tetragonal CuInPt2 (space group #139)
functional: PBEsol
formation energy: -0.37 eV atom⁻¹

B4P2AsSb (space group Amm2), at 5 GPa
functional: PET-OMAD-S+D3(BJ) (machine-learned potential)
volume: 12.7 Å³ per atom

tetragonal O4PbSi (space group #113)
functional: PBEsol
remark: doubtful: the gap is so narrow that the bands may be crossed or inverted
calculated minimum vertical band gap: 0.144 eV

ZrAuZn2 (space group P4/mmm)
functional: HSE06
volume: 17.6 Å³ per atom

LiCo2Ge (space group I4/mmm)
functional: WC
calculated electronic band gap: 0.00 eV

monoclinic Ca3Nb2O8 (space group #12)
functional: r²SCAN+D3(BJ)-ATM
remark: doubtful
directional harmonic mean hole mass ⟨1/mh*⟩⁻¹: 2.498 m₀

tetragonal MgSiTe4Tl2 (space group #121), +3% [100] uniaxial strain, lateral dimensions fixed
functional: HSE06
⟨dNN⟩: 2.814 Å
min. Mg–1NN distance: 2.824 Å
first-shell Mg bond distance (max.): 2.824 Å

trigonal GeMgO6Sc2 (space group #164), -1.6% isotropic strain within the (0001) plane
functional: LDA
volume: 11.3 Å³ per atom

Zn2GeO4 (space group I-42d), at 9 GPa
functional: HSE06
calculated electronic band gap: 4.09 eV
expt.: Zn2GeO4 (R-3) at ambient pressure: band gap 4.4 eV (powder, diffuse reflectance)

monoclinic BiCdF8Sb (space group #8)
functional: r²SCAN+D3(BJ)
volume: 15.3 Å³ per atom

A15 PtV3
functional: HSE06
calculated electronic band gap: 0.00 eV
expt.: band gap 0 eV (a metal, no gap)

tetragonal Al5N6Sc (space group #115), -1.6% isotropic strain within the (110) plane
functional: r²SCAN
total energy per atom referenced to zero strain: 5.013 meV/atom
average in-plane stress (tensile positive): -4.489 GPa